DFT results

kagome Fe3Sn2 (space group R-3m), (10-11) surface by r²SCAN → surface energy 1.06 J/m²
NiAuSn (space group P63/mmc) by r2SCAN+rVV10 → energy of formation 0.02 eV per atom
Ir2MnTa (space group P4/mmm) by r2SCAN+DMFT at 600 K with a fixed double counting, paramagnetic → paramagnet's gap by DMFT 0.0 eV, largest instantaneous local moment along one axis by DMFT 2.90 μB, lasting local moment by DMFT 2.42 μB
calcium cyanate (space group R3c) by the RPA on the rivals' mixture (on r2SCAN's orbitals) → energy above the rivals' mixture by the RPA 55 meV per atom
Mo2Nb6Hf (space group C2/m), (2 0 -1) face by r²SCAN → surface energy 2.42 J/m²
β-magnesium arsenide by AFQMC on cohesion (against r2SCAN) → correction by AFQMC to the cohesive energy -0.05 eV per atom
Ba3Br4Cl2 (space group P1) by diffusion Monte Carlo on cohesion (with LDA's fixed nodes, against r2SCAN) → correction by diffusion Monte Carlo to the cohesive energy 0.04 eV per atom
InBiTe (space group Pnma), (3 0 1) face by r2SCAN+rVV10 (remark: perhaps lowered by a distortion) → surface energy 0.49 J/m²
Bi3CuZr5 (space group P63/mcm), (0001) face by r²SCAN → work function 3.33 eV
Pd8In (space group I4/mmm) by r²SCAN → bulk modulus 176 GPa
clinocervantite (antimony(III,V) oxide) by HSE06 → calculated least direct gap 3.57 eV [measured: SbO2 (Pna21): band gap = 3.26 eV (powder, UV-vis absorption at room temperature)]
Mg2SrSb2 (space group P-3m1) by diffusion Monte Carlo on cohesion (with LDA's fixed nodes) → cohesive energy by diffusion Monte Carlo 2.92 eV per atom
antimony monoiodide (space group C2/m) by optB86b-vdW → density 5.43 g/cm³, energy above competing phases 32 meV/atom
AlLaSi2 (space group P-3m1), (0001) face by r²SCAN → work function 4.31 eV
Cr2P3O11 (space group C2/c) by HSE06 → largest atomic moment 2.13 μB, magnetisation 0.30 T, lead of parallel spins over the best other order 1 meV per magnetic atom
ScBiO4 (space group P2/c) by HSE06 → calculated least direct gap 2.61 eV
HgMgF4 (space group P21/c) by HSE06 → calculated least direct gap 4.33 eV, calculated band gap with spin-orbit coupling 4.14 eV
V2Se (space group P4/nmm) by r2SCAN+rVV10 → energy of formation -0.54 eV per atom
VCuP2S6 (space group P1) by HSE06 → calculated least direct gap 2.02 eV
RuBaO4 (space group I41/a), double counting: following, bands: pbesol, kelvin: 600 by PBEsol+DMFT at 600 K, paramagnetic → paramagnet's gap by DMFT 0.5 eV, lasting local moment by DMFT 1.28 μB, instantaneous local moment by DMFT 1.961 μB
Sn4CaTe5 (space group R-3m) by r2SCAN+rVV10 → density 5.98 g/cm³, energy above competing phases 27 meV/atom, cohesive energy 3.45 eV/atom
AgGaMo2O8 (space group C2/c) by an optimally tuned hybrid (PBE-based) → tuned share of exact exchange at short range 36.8 %, spread of the Wannier function that it's tuned on 0.98 Å²
strontium disulfide (space group I4/mcm) by r²SCAN → energy of formation -1.62 eV per atom
manganese bismuth telluride (space group R-3m) by r2SCAN+rVV10 → largest atomic moment 4.47 μB, magnetisation 0.00 T, lead of parallel spins over the best other order -2 meV per magnetic atom [measured: ordered moment = 4.04 μB (for Mn, 10 K, neutron powder diffraction)]